## 2H graphite (C), two-dimensional crystal, 1-layer
rev-vdW-DF2 results
cleaving energy: 0.35 J/m^2

## orthorhombic SnSe [Pnma], two-dimensional crystal, layer count 3
HSE06 results
remark: doubtful: the step to a band edge, which was taken from another method's bands, may not hold here
theoretical energy band gap: 1.20 eV
experiment: SnSe (alpha phase, Pnma): band gap 1.4 eV (few layers, film, 6 layers, 4.2 K, scanning tunneling spectroscopy)

## beta-GaS [P6₃/mmc], two-dimensional crystal, layer count 3
optB86b-vdW results
theoretical energy band gap: 1.89 eV
experiment: GaS (beta-GaS, hexagonal layered, P63/mmc): band gap 2.44 eV (few layers, 10.3 nm, spectroscopic imaging ellipsometry)

## rhombohedral Bi₂Se₃ [R-3m]
PBEsol results
theoretical direct gap Eg,dir: 0.272 eV
experiment: band gap 0.3 eV (rhombohedral, single crystal)

## Cd₄Se₃Te [P4/mmm], Cl_Te, substituted fraction x = 1/4
r2SCAN results
cell parameter a: 4.090 Å
lattice constant c: 11.53 Å
average bond length at the dopant site (6 nearest neighbors): 2.933 Å
change in cell volume per atom: -1.142 %

## wurtzite MgO (11-20) surface, 6.6 Å thick layer
HSE06 results
conduction band minimum below the vacuum level: 2.15 eV
experiment: MgO (Fm-3m): electron affinity 1 eV

## rocksalt NiO (1 1 0) surface, 5.7 Å thick layer
LDA results
remark: doubtful
DOS within ~0.2 eV of EF: 1.018 states/eV per atom

## Cd₃Zn₂S₃TeSe [P1]
PBE results
remark: doubtful: it includes the strain energy of another functional's geometry
excess enthalpy over a mechanical mixture of Cm Cd₃Zn₂S₃Se₂ and Cm Cd₃Zn₂S₃Te₂: 2.667 meV atom⁻¹